Relaxed structures from a DFT study of interstitial Pd in AlP (F-43m)

They can include metastable forms and reference structures, such as a clean host or a free molecule. Learned potentials proposed many of the starting structures, and made any amorphous part.

A periodic cell (Al27P27Pd, charge +2), relaxed in r2SCAN:
55
Lattice="-8.2175 0 8.2175 0 8.2175 8.2175 -8.2175 8.2175 0" pbc="T T T"
Al -8.215 8.218 0.003
Al -2.706 0.15 2.708
Al -5.49 2.783 2.732
Al -2.721 5.43 2.728
Al -5.507 8.072 2.714
P -4.109 4.113 4.112
P -6.896 6.771 4.124
P -9.54 9.661 4.128
Al -8.217 8.214 5.446
Al -5.514 0.151 5.513
Al -2.725 2.781 5.491
Al -5.497 5.43 5.495
Al -10.946 5.712 5.501
Al -2.706 8.071 5.513
Al -5.49 10.725 5.505
P -6.875 4.086 6.871
P -4.123 6.769 6.894
P -9.555 6.899 6.884
P -6.877 9.528 6.88
P -12.307 9.661 6.892
P -9.559 12.336 6.874
Al -8.219 5.465 8.219
Al -10.994 8.215 8.221
Al -5.44 8.216 8.217
Al -8.217 10.944 8.222
Al -13.731 10.953 8.276
Al -10.921 13.705 8.277
P -12.311 6.771 9.546
P -4.128 9.663 9.546
P -9.56 4.086 9.57
P -6.883 6.902 9.552
P -15.043 9.529 9.609
P -9.559 9.528 9.56
P -6.876 12.338 9.567
P -9.608 15.121 9.605
P -12.314 12.306 9.704
Al -5.493 5.713 10.934
Al -10.942 10.725 10.938
Al -16.368 10.953 10.926
Al -8.284 13.707 10.924
Al -8.219 8.215 10.995
P -9.538 6.769 12.317
P -12.324 9.357 12.332
P -6.896 9.663 12.31
P -14.936 12.306 12.343
P -9.716 12.306 12.315
Pd -12.329 12.356 12.326
P -12.331 15.303 12.325
Al -8.284 10.954 13.733
Al -16.369 13.705 13.734
P -12.338 12.307 14.953
P -9.608 9.529 15.052
P -15.045 15.12 15.051
Al -10.921 10.956 16.381
Al -13.73 13.706 16.381

A periodic cell (Al27P27Pd, charge +2, net moment 2 μB), relaxed in r2SCAN with forces of up to 0.10 eV/Å left:
55
Lattice="-8.2175 0 8.2175 0 8.2175 8.2175 -8.2175 8.2175 0" pbc="T T T"
Al -2.715 2.71 0.015
Al -5.502 5.503 0.011
Al -2.713 0.005 2.716
Al -5.472 2.741 2.749
Al -0.011 2.71 2.717
Al -8.209 5.503 2.718
Al -2.745 5.468 2.748
Al -5.504 8.211 2.716
P -4.109 4.109 4.111
P -6.842 6.845 4.116
P -9.591 9.586 4.121
Al -5.504 0.005 5.506
Al -8.206 2.71 5.506
Al -2.746 2.742 5.474
Al -5.472 5.468 5.475
Al -0.009 5.503 5.504
Al -8.214 8.215 5.456
Al -2.714 8.211 5.506
Al -10.86 5.572 5.578
Al -5.569 10.865 5.572
P -6.844 4.11 6.846
P -4.112 6.844 6.845
P -12.317 9.587 6.846
P -9.589 12.317 6.849
P -9.539 6.892 6.899
P -6.887 9.544 6.889
Al -5.502 2.71 8.208
Al -8.218 5.442 8.219
Al -2.715 5.503 8.211
Al -10.982 8.214 8.223
Al -5.451 8.216 8.215
Al -8.217 10.971 8.22
Al -8.217 16.429 8.221
P -6.898 6.895 9.538
P -9.59 4.111 9.594
P -12.322 6.845 9.595
P -9.548 9.544 9.551
P -15.075 9.581 9.58
P -4.117 9.586 9.595
P -12.326 12.319 9.592
P -6.846 12.318 9.592
P -9.581 15.071 9.583
Al -5.578 5.575 10.859
Al -10.865 10.865 10.868
Al -8.221 8.216 10.986
P -9.593 6.845 12.325
P -12.325 9.597 12.329
P -6.843 9.586 12.321
P -15.063 12.319 12.328
Pd -12.33 12.348 12.324
P -9.589 12.319 12.331
P -12.326 15.059 12.329
P -9.578 9.58 15.078
P -12.325 12.318 15.065
P -15.072 15.071 15.074

A periodic cell (Al27P27Pd, charge +4), relaxed in r2SCAN with forces of up to 0.17 eV/Å left:
55
Lattice="-8.2175 0 8.2175 0 8.2175 8.2175 -8.2175 8.2175 0" pbc="T T T"
Al -0.084 0.073 0.025
Al -5.421 5.437 0.112
Al -2.687 0.075 2.624
Al -0.077 2.678 2.631
Al -5.452 2.741 2.749
Al -8.179 5.464 2.758
Al -2.731 5.455 2.75
Al -5.46 8.182 2.758
P -4.091 4.093 4.11
P -6.827 6.825 4.109
P -9.569 9.559 4.133
Al -5.463 0.123 5.446
Al -0.119 5.453 5.439
Al -8.191 2.743 5.484
Al -2.741 2.737 5.455
Al -10.831 5.445 5.512
Al -5.464 5.462 5.469
Al -8.178 8.182 5.478
Al -2.742 8.186 5.478
Al -5.432 10.839 5.509
P -6.827 4.097 6.839
P -4.101 6.822 6.835
P -9.546 6.845 6.867
P -6.843 9.546 6.862
P -12.282 9.564 6.874
P -9.567 12.284 6.871
Al -5.482 2.74 8.192
Al -8.19 5.457 8.202
Al -2.75 5.475 8.19
Al -10.916 8.193 8.239
Al -5.459 8.185 8.197
Al -8.182 10.928 8.232
P -9.594 4.109 9.557
P -12.285 6.84 9.609
P -6.853 6.846 9.569
P -15.019 9.556 9.579
P -9.566 9.575 9.589
P -4.123 9.591 9.556
P -12.291 12.285 9.588
P -6.839 12.291 9.607
P -9.571 15.009 9.579
Al -5.487 5.468 10.82
Al -8.209 8.208 10.947
Al -10.926 10.931 10.972
P -9.584 6.844 12.304
P -12.295 9.547 12.31
P -6.853 9.585 12.301
P -15.044 12.176 12.337
P -9.55 12.296 12.313
P -12.181 15.04 12.328
Pd -13.954 13.971 13.429
P -9.597 9.588 15.028
P -12.326 12.328 15.04
P -15.045 15.026 15.201
Al -10.946 10.947 16.426

A periodic cell (Al27P27Pd, charge +4, net moment 2 μB), relaxed in r2SCAN:
55
Lattice="-8.2175 0 8.2175 0 8.2175 8.2175 -8.2175 8.2175 0" pbc="T T T"
Al -2.7 2.712 0.06
Al -5.513 5.518 0.055
Al -10.919 8.221 2.719
Al -5.484 2.74 2.762
Al -2.731 5.487 2.767
P -4.108 4.093 4.111
P -6.863 6.841 4.099
P -9.565 9.576 4.116
Al -2.733 2.74 5.461
Al -5.486 5.487 5.454
Al -8.214 8.215 5.467
Al -10.89 5.58 5.628
Al -5.552 10.861 5.644
P -6.869 4.107 6.814
P -4.118 6.848 6.815
P -12.313 9.572 6.824
P -9.569 12.304 6.827
P -9.54 6.886 6.908
P -6.891 9.524 6.909
Al -8.215 0.006 8.22
Al -5.517 2.712 8.162
Al -8.218 5.446 8.219
Al -2.703 5.519 8.166
Al -10.993 8.217 8.222
Al -5.439 8.217 8.217
Al -8.218 10.973 8.221
P -6.898 6.889 9.53
P -9.545 9.524 9.534
P -12.327 12.313 9.529
P -9.565 4.106 9.625
P -12.317 6.848 9.624
P -15.065 9.583 9.562
P -4.122 9.57 9.616
P -6.866 12.304 9.614
P -9.594 15.074 9.56
Al -5.546 5.583 10.809
Al -10.884 10.863 10.796
Al -13.732 8.236 10.936
Al -16.402 10.932 10.944
Al -8.248 13.738 10.92
Al -8.222 8.216 10.977
P -9.573 6.84 12.342
P -12.327 9.633 12.332
P -6.869 9.577 12.325
Pd -12.329 12.33 12.325
P -9.676 12.309 12.312
P -12.325 15.026 12.33
P -14.978 12.308 12.35
Al -10.92 8.236 13.72
Al -5.515 8.222 13.719
Al -8.25 10.932 13.712
Al -16.405 13.738 13.736
P -9.587 9.582 15.096
P -12.324 12.31 15.126
P -15.057 15.073 15.096

A periodic cell (Al27P27Pd), relaxed in r2SCAN:
55
Lattice="-8.2175 0 8.2175 0 8.2175 8.2175 -8.2175 8.2175 0" pbc="T T T"
Al -2.675 2.662 0.041
Al -8.229 8.216 0.02
Al -0.026 2.669 2.692
Al -10.917 8.213 2.708
P -4.097 4.098 4.099
P -6.834 6.837 4.102
P -9.579 9.563 4.109
Al -5.471 0.019 5.467
Al -10.942 5.465 5.48
Al -5.466 5.463 5.471
Al -8.197 8.203 5.477
Al -10.943 10.947 5.471
P -6.84 4.098 6.84
P -9.576 6.845 6.842
P -4.098 6.839 6.838
P -12.311 9.585 6.844
P -6.833 9.587 6.836
P -9.569 12.319 6.836
Al -13.671 5.463 8.22
Al -8.209 5.466 8.207
Al -10.943 8.21 8.21
Al -5.471 8.206 8.202
Al -13.684 10.949 8.211
Al -8.202 10.948 8.204
Al -10.949 13.677 8.204
P -9.572 4.096 9.582
P -12.309 6.845 9.58
P -6.847 6.848 9.57
P -15.043 9.563 9.574
P -9.576 9.587 9.572
P -4.102 9.561 9.588
P -12.316 12.318 9.584
P -6.835 12.318 9.572
P -9.573 15.035 9.58
Al -10.945 5.466 10.948
Al -5.48 5.47 10.931
Al -8.211 8.213 10.941
Al -10.947 10.945 10.947
Al -5.467 10.947 10.945
Al -13.676 8.203 10.956
Al -8.2 13.675 10.955
P -15.133 12.279 12.232
P -9.579 6.848 12.309
P -12.316 9.587 12.319
P -6.847 9.587 12.309
P -9.587 12.319 12.318
P -12.294 15.115 12.278
Al -8.217 5.47 13.675
Al -10.952 8.205 13.68
Al -8.212 10.95 13.685
Al -13.679 10.952 13.688
Pd -13.674 13.582 13.715
P -9.566 9.56 15.048
P -12.223 12.258 15.149
P -15.088 15.116 15.087

A periodic cell (Al27P27Pd, charge +1, net moment 1 μB), relaxed in r2SCAN with forces of up to 0.11 eV/Å left:
55
Lattice="-8.2175 0 8.2175 0 8.2175 8.2175 -8.2175 8.2175 0" pbc="T T T"
Al -0.037 0.066 0.041
Al -2.701 2.703 0.02
Al -5.481 5.48 0.014
Al -2.676 0.066 2.68
Al -0.009 2.709 2.708
Al -2.728 5.457 2.732
Al -5.461 8.183 2.735
P -4.097 4.092 4.099
P -6.833 6.823 4.102
P -9.56 9.576 4.12
Al -5.467 0.039 5.468
Al -10.926 5.479 5.455
Al -5.468 5.452 5.471
Al -0.011 5.478 5.482
Al -8.2 8.182 5.474
Al -2.732 8.183 5.466
Al -10.946 10.949 5.471
Al -5.465 10.884 5.469
P -6.839 4.091 6.842
P -9.58 6.829 6.845
P -4.1 6.823 6.836
P -12.306 9.57 6.847
P -6.847 9.554 6.849
P -9.571 12.304 6.843
Al -8.205 5.46 8.206
Al -10.939 8.2 8.215
Al -5.471 8.183 8.203
Al -13.683 10.948 8.207
Al -8.206 10.932 8.209
Al -10.951 13.676 8.202
P -9.573 4.094 9.578
P -12.306 6.828 9.577
P -6.844 6.83 9.579
P -15.034 9.576 9.593
P -9.576 9.573 9.579
P -4.117 9.575 9.566
P -12.31 12.303 9.582
P -6.841 12.304 9.573
P -9.574 15.035 9.578
Al -5.453 5.477 10.923
Al -8.212 8.199 10.942
Al -10.945 10.933 10.948
Al -5.469 10.949 10.95
Al -8.199 13.676 10.955
P -12.254 15.118 12.246
P -9.574 6.83 12.309
P -12.304 9.553 12.306
P -6.847 9.573 12.308
P -15.072 12.257 12.299
P -9.58 12.305 12.313
Al -8.205 10.949 13.687
Pd -13.667 13.786 13.7
P -9.589 9.576 15.038
P -12.294 12.247 15.079
P -15.121 15.117 15.119

A periodic cell (Al27P27Pd, charge +3, net moment 1 μB), relaxed in r2SCAN with forces of up to 0.10 eV/Å left:
55
Lattice="-8.2175 0 8.2175 0 8.2175 8.2175 -8.2175 8.2175 0" pbc="T T T"
Al -8.216 8.215 0.004
Al -2.704 0.054 2.707
Al -5.478 2.761 2.748
Al -2.737 5.455 2.746
Al -5.509 8.175 2.712
P -4.109 4.109 4.112
P -6.862 6.819 4.118
P -9.573 9.61 4.126
Al -5.515 0.054 5.514
Al -2.738 2.76 5.475
Al -5.481 5.454 5.476
Al -8.216 8.216 5.451
Al -2.706 8.174 5.512
Al -10.886 5.622 5.568
Al -5.556 10.816 5.576
P -6.859 4.101 6.847
P -4.119 6.818 6.856
P -9.541 6.892 6.898
P -6.891 9.527 6.895
P -12.309 9.61 6.855
P -9.573 12.318 6.854
Al -10.921 2.72 8.218
Al -5.514 2.72 8.222
Al -8.219 5.445 8.219
Al -10.989 8.216 8.222
Al -5.443 8.218 8.216
Al -8.217 10.96 8.221
Al -10.92 13.728 8.222
Al -5.514 13.727 8.218
P -6.895 6.895 9.538
P -9.544 9.527 9.545
P -9.576 4.102 9.593
P -12.315 6.819 9.584
P -15.064 9.562 9.585
P -4.126 9.61 9.584
P -12.316 12.307 9.623
P -6.861 12.318 9.587
P -9.592 15.09 9.586
Al -5.552 5.625 10.869
Al -10.879 10.816 10.866
Al -16.414 10.936 10.929
Al -8.236 13.729 10.923
Al -8.22 8.217 10.99
P -9.573 6.819 12.322
P -12.324 9.54 12.331
P -6.862 9.61 12.313
P -15.004 12.308 12.342
Pd -12.329 12.341 12.326
P -9.649 12.307 12.318
P -12.327 15.121 12.329
Al -8.238 10.936 13.728
Al -16.417 13.73 13.733
P -12.335 12.306 15.034
P -9.587 9.56 15.074
P -15.062 15.09 15.071

A periodic cell (Al27P27Pd, charge +1, net moment 1 μB), relaxed in r2SCAN:
55
Lattice="-8.2175 0 8.2175 0 8.2175 8.2175 -8.2175 8.2175 0" pbc="T T T"
Al -2.777 2.752 0.034
Al -5.454 2.752 2.729
Al -2.739 5.484 2.752
Al -10.954 8.229 2.753
Al -5.504 8.245 2.761
Al -8.238 10.967 2.775
P -4.088 4.116 4.114
P -6.836 6.824 4.097
P -9.573 9.572 4.13
Al -5.457 0.097 5.47
Al -8.223 2.777 5.487
Al -5.465 5.471 5.484
Al -8.235 8.144 5.472
Al -2.748 8.245 5.516
Al -5.466 10.829 5.47
Al -10.919 10.965 5.472
P -6.848 4.13 6.859
P -9.614 6.824 6.868
P -4.078 6.825 6.853
P -6.847 9.453 6.86
P -12.3 9.644 6.868
P -9.527 12.342 6.854
Pd -6.837 12.446 6.861
Al -8.237 0.096 8.246
Al -5.471 2.777 8.232
Al -8.227 5.47 8.238
Al -5.456 8.147 8.249
Al -10.945 8.244 8.206
Al -8.225 10.833 8.249
Al -10.917 13.714 8.245
Al -13.648 5.664 8.291
P -9.604 4.116 9.61
P -6.856 6.826 9.621
P -12.283 6.929 9.643
P -15.056 9.644 9.618
P -9.602 9.582 9.618
P -4.12 9.572 9.594
P -6.84 12.342 9.558
P -12.313 12.353 9.605
P -9.574 15.11 9.59
Al -8.232 13.715 10.94
Al -8.189 8.242 10.96
Al -10.953 10.984 10.967
Al -13.68 13.714 10.996
P -9.63 6.929 12.295
P -12.305 9.584 12.317
P -6.856 9.645 12.317
P -9.599 12.354 12.332
P -12.339 15.108 12.345
P -15.071 12.342 12.379
Al -8.267 5.658 13.646
Al -10.994 13.716 13.693
P -9.614 9.648 15.071
P -12.385 12.343 15.08
P -15.067 15.224 15.072

A periodic cell (Al27P27Pd, charge +1, net moment 1 μB), relaxed in r2SCAN:
55
Lattice="-8.2175 0 8.2175 0 8.2175 8.2175 -8.2175 8.2175 0" pbc="T T T"
Al -8.216 8.216 0.003
Al -2.719 0.074 2.723
Al -5.486 2.759 2.739
Al -2.727 5.452 2.736
Al -5.497 8.138 2.725
P -4.108 4.111 4.112
P -6.875 6.807 4.115
P -9.563 9.622 4.121
Al -5.499 0.075 5.499
Al -2.73 2.76 5.485
Al -5.491 5.451 5.487
Al -10.928 5.626 5.53
Al -2.717 8.136 5.5
Al -8.213 8.215 5.457
Al -5.499 10.809 5.525
P -6.867 4.094 6.856
P -4.118 6.808 6.867
P -9.555 6.891 6.883
P -6.871 9.549 6.877
P -12.313 9.621 6.865
P -9.569 12.333 6.858
Al -10.938 2.731 8.206
Al -8.218 5.46 8.219
Al -10.983 8.214 8.222
Al -5.451 8.215 8.217
Al -13.713 10.947 8.235
Al -8.216 10.959 8.221
Al -10.939 13.698 8.24
Al -5.495 13.697 8.2
P -9.568 4.095 9.585
P -12.318 6.81 9.572
P -6.883 6.893 9.553
P -9.564 9.549 9.563
P -15.053 9.56 9.596
P -4.122 9.621 9.574
P -12.327 12.32 9.617
P -6.865 12.334 9.584
P -9.599 15.092 9.592
Al -5.51 5.628 10.907
Al -10.934 10.809 10.917
Al -16.398 10.947 10.947
Al -8.257 13.699 10.942
Al -8.221 8.216 10.983
P -9.56 6.807 12.324
P -12.324 9.45 12.331
P -6.873 9.623 12.318
P -15.002 12.32 12.332
P -9.65 12.32 12.325
Pd -12.329 12.354 12.326
P -12.33 15.203 12.326
Al -8.254 10.948 13.711
Al -16.395 13.698 13.715
P -12.326 12.319 15.039
P -9.599 9.561 15.062
P -15.053 15.09 15.064

A periodic cell (Al27P27Pd, charge +3, net moment 1 μB), relaxed in r2SCAN with forces of up to 0.21 eV/Å left:
55
Lattice="-8.2175 0 8.2175 0 8.2175 8.2175 -8.2175 8.2175 0" pbc="T T T"
Al -0.069 0.107 0.056
Al -5.461 5.465 0.074
Al -2.658 0.106 2.653
Al -2.736 5.456 2.745
Al -5.458 8.181 2.747
Al -5.462 2.73 2.751
Al -8.182 5.466 2.753
P -4.102 4.089 4.107
P -6.827 6.826 4.107
P -9.55 9.582 4.135
Al -5.469 0.057 5.463
Al -8.191 2.733 5.476
Al -2.742 2.734 5.465
Al -10.865 5.463 5.475
Al -5.465 5.46 5.471
Al -0.069 5.469 5.464
Al -8.186 8.181 5.478
Al -2.743 8.185 5.467
Al -5.461 10.856 5.474
P -6.83 4.091 6.833
P -4.105 6.828 6.833
P -9.562 6.832 6.853
P -12.302 9.547 6.85
P -6.847 9.551 6.855
P -9.581 12.287 6.857
Al -10.928 2.729 8.232
Al -5.472 2.732 8.189
Al -8.195 5.454 8.199
Al -2.749 5.47 8.189
Al -10.928 8.192 8.223
Al -5.469 8.185 8.198
Al -8.202 10.929 8.216
P -9.58 4.11 9.576
P -12.296 6.832 9.591
P -6.852 6.836 9.568
P -15.019 9.577 9.597
P -9.576 9.569 9.578
P -4.126 9.586 9.557
P -12.301 12.284 9.57
P -6.845 12.285 9.594
P -9.573 15.016 9.58
Al -8.242 2.717 10.905
Al -5.47 5.471 10.862
Al -8.219 8.198 10.935
Al -10.94 10.93 10.95
P -12.203 15.036 12.228
P -9.584 6.837 12.305
P -12.3 9.551 12.304
P -6.85 9.552 12.307
P -15.043 12.259 12.328
P -9.561 12.286 12.304
Pd -13.723 13.91 13.653
P -9.603 9.589 15.026
P -12.327 12.284 15.041
P -15.141 15.038 15.173

A periodic cell (Al64P64Pd, charge +2, net moment 2 μB), relaxed in r2SCAN:
129
Lattice="-10.9567 0 10.9567 0 10.9567 10.9567 -10.9567 10.9567 0" pbc="T T T"
Al -0.015 0.015 0.014
Al -2.725 2.727 0.015
Al -5.452 5.457 0.01
Al -2.725 0.016 2.725
Al -5.469 2.744 2.741
Al -0.015 2.727 2.724
Al -8.213 5.486 2.746
Al -2.744 5.469 2.743
Al -10.955 8.228 2.741
Al -5.482 8.216 2.746
Al -8.228 10.957 2.742
P -4.116 4.116 4.116
P -6.848 6.853 4.11
P -9.582 9.583 4.113
P -12.326 12.328 4.112
Al -5.454 0.008 5.452
Al -8.214 2.748 5.481
Al -2.742 2.743 5.469
Al -10.951 5.486 5.483
Al -5.484 5.485 5.483
Al -0.01 5.457 5.451
Al -13.693 8.246 5.457
Al -8.214 8.215 5.484
Al -2.747 8.216 5.48
Al -10.953 10.957 5.468
Al -5.483 10.953 5.483
Al -8.242 13.696 5.454
P -6.849 4.113 6.848
P -9.588 6.852 6.848
P -4.111 6.853 6.847
P -12.327 9.586 6.848
P -6.849 9.59 6.848
P -15.071 12.327 6.849
P -9.583 12.332 6.847
P -12.327 15.073 6.849
Al -8.243 0.008 8.241
Al -10.955 2.743 8.227
Al -5.483 2.748 8.213
Al -13.687 5.458 8.244
Al -8.213 5.486 8.213
Al -2.747 5.486 8.212
Al -10.951 8.216 8.215
Al -5.484 8.216 8.213
Al -13.673 10.983 8.204
Al -8.213 10.955 8.213
Al -2.743 10.957 8.227
Al -10.979 13.677 8.204
Al -5.455 13.695 8.242
Al -16.333 8.322 8.32
Al -8.318 16.34 8.317
P -9.581 4.115 9.58
P -12.325 6.851 9.585
P -6.849 6.852 9.586
P -15.007 9.646 9.646
P -9.582 9.587 9.581
P -4.114 9.583 9.581
P -17.804 12.327 9.582
P -12.327 12.331 9.595
P -6.848 12.332 9.582
P -9.642 15.012 9.641
P -15.071 15.075 9.582
P -12.323 17.807 9.58
Al -8.216 8.217 10.95
Al -10.949 10.953 10.948
Al -13.704 13.708 10.949
Al -8.227 2.743 10.954
Al -10.954 5.469 10.953
Al -5.483 5.486 10.95
Al -19.195 8.246 10.96
Al -13.671 8.204 10.981
Al -2.741 8.228 10.954
Al -16.448 10.982 10.98
Al -5.469 10.957 10.952
Al -8.204 13.677 10.978
Al -10.978 16.449 10.977
P -12.327 4.116 12.326
P -15.068 6.851 12.327
P -9.586 6.851 12.324
P -17.804 9.586 12.325
P -12.327 9.601 12.326
P -6.849 9.587 12.326
P -20.541 12.329 12.326
P -15.058 12.332 12.325
P -9.596 12.332 12.326
P -4.113 12.328 12.326
P -17.804 15.073 12.326
P -12.327 15.062 12.325
P -6.85 15.072 12.327
P -15.072 17.808 12.33
P -9.581 17.808 12.322
P -12.327 20.543 12.326
Al -8.245 5.458 13.686
Al -10.983 8.204 13.67
Al -5.458 8.247 13.691
Al -13.705 10.954 13.704
Al -8.204 10.983 13.671
Al -16.449 13.677 13.674
Al -10.95 13.708 13.703
Al -13.675 16.449 13.674
P -9.648 9.648 15.005
P -15.011 15.011 15.01
P -12.328 6.851 15.067
P -15.071 9.587 15.07
P -17.806 12.332 15.07
P -12.327 12.332 15.056
P -6.849 12.328 15.069
P -20.558 15.057 15.051
P -9.583 15.075 15.07
P -17.807 17.803 15.076
P -12.331 17.808 15.071
P -15.054 20.559 15.053
Al -8.323 8.323 16.331
Al -16.335 16.339 16.334
Al -10.982 10.984 16.448
Al -13.675 13.676 16.449
P -12.327 9.586 17.803
P -15.071 12.331 17.805
P -9.583 12.328 17.802
P -17.805 15.085 17.805
P -12.327 15.072 17.803
P -20.534 17.803 17.802
Pd -17.809 17.823 17.801
P -15.078 17.803 17.807
P -17.805 20.535 17.804
Al -10.961 8.247 19.194
P -12.327 12.328 20.54
P -17.802 17.802 20.532
P -15.052 15.056 20.558
P -20.556 20.559 20.555

A periodic cell (Al64P64Pd), relaxed in r2SCAN:
129
Lattice="-10.9567 0 10.9567 0 10.9567 10.9567 -10.9567 10.9567 0" pbc="T T T"
Al -0.033 0.028 0.036
Al -8.205 8.216 0.013
Al -5.427 5.421 0.051
Al -8.214 5.484 2.735
Al -2.736 5.479 2.742
Al -10.954 8.218 2.741
Al -8.215 10.959 2.743
Al -10.954 13.689 2.734
P -4.104 4.104 4.105
P -6.843 6.849 4.108
P -9.586 9.59 4.11
P -12.33 12.33 4.105
Al -5.445 0.026 5.448
Al -0.043 5.425 5.436
Al -8.221 2.743 5.477
Al -5.474 5.476 5.476
Al -13.695 8.219 5.48
Al -8.215 8.217 5.478
Al -10.959 10.957 5.475
Al -13.701 13.689 5.481
Al -8.22 13.699 5.483
P -6.848 4.111 6.845
P -9.588 6.85 6.847
P -4.107 6.851 6.843
P -12.325 9.59 6.849
P -6.846 9.592 6.846
P -9.589 12.325 6.846
P -12.339 15.053 6.848
P -15.064 12.329 6.852
Al -8.219 0.027 8.217
Al -10.959 2.744 8.214
Al -5.477 2.745 8.218
Al -13.701 5.484 8.221
Al -8.218 5.479 8.217
Al -2.736 5.484 8.214
Al -16.425 8.215 8.229
Al -10.957 8.218 8.219
Al -5.477 8.218 8.215
Al -0.015 8.22 8.206
Al -13.693 10.959 8.219
Al -8.217 10.957 8.217
Al -10.952 13.699 8.215
Al -5.483 13.7 8.22
Al -8.214 16.43 8.22
P -9.589 4.111 9.587
P -12.327 6.85 9.591
P -6.848 6.851 9.587
P -15.065 9.599 9.589
P -9.589 9.592 9.588
P -4.11 9.591 9.585
P -17.799 12.335 9.592
P -12.323 12.333 9.585
P -6.846 12.325 9.589
P -15.062 15.073 9.585
P -9.59 15.071 9.588
P -12.323 17.807 9.588
Al -8.217 2.744 10.957
Al -10.96 5.476 10.959
Al -5.477 5.479 10.957
Al -13.701 8.219 10.955
Al -8.22 8.218 10.956
Al -2.739 8.218 10.953
Al -16.432 10.963 10.96
Al -10.959 10.961 10.958
Al -5.475 10.957 10.96
Al -13.694 13.699 10.956
Al -8.214 13.701 10.951
Al -2.731 13.686 10.955
Al -10.954 16.438 10.956
P -12.33 4.104 12.331
P -15.056 6.845 12.335
P -9.593 6.851 12.326
P -17.8 9.598 12.329
P -12.329 9.588 12.323
P -6.85 9.591 12.325
P -20.54 12.329 12.328
P -15.064 12.333 12.327
P -9.586 12.335 12.32
P -4.104 12.329 12.331
P -17.807 15.072 12.328
P -12.325 15.071 12.323
P -6.845 15.052 12.341
P -15.065 17.808 12.324
P -9.589 17.809 12.324
P -12.333 20.54 12.333
Al -8.222 5.483 13.697
Al -16.435 8.218 13.693
Al -10.959 8.221 13.697
Al -5.48 8.219 13.693
Al -13.697 10.958 13.694
Al -8.22 10.962 13.691
Al -16.435 13.699 13.697
Al -10.956 13.701 13.693
Al -5.48 13.686 13.704
Al -13.696 16.436 13.695
Al -13.696 21.909 13.697
P -12.33 6.846 15.061
P -15.066 9.587 15.065
P -9.593 9.601 15.059
P -17.806 12.333 15.069
P -12.331 12.335 15.06
P -6.852 12.327 15.067
P -20.544 15.054 15.053
P -15.068 15.072 15.066
P -9.585 15.073 15.061
P -17.804 17.807 15.064
P -12.327 17.808 15.066
P -15.06 20.541 15.059
Al -13.692 8.22 16.434
Al -8.23 8.219 16.416
Al -16.432 10.96 16.432
Al -10.963 10.964 16.428
Al -13.698 13.701 16.434
Al -16.437 16.439 16.435
Al -10.958 16.435 16.433
P -20.62 17.757 17.725
P -12.33 9.601 17.799
P -15.07 12.334 17.805
P -9.596 12.333 17.797
P -17.803 15.07 17.801
P -12.332 15.074 17.807
P -15.068 17.808 17.802
P -17.771 20.602 17.759
Al -13.699 10.961 19.172
Pd -19.165 19.072 19.2
P -12.325 12.327 20.54
P -15.051 15.051 20.547
P -17.719 17.742 20.63
P -20.589 20.607 20.583
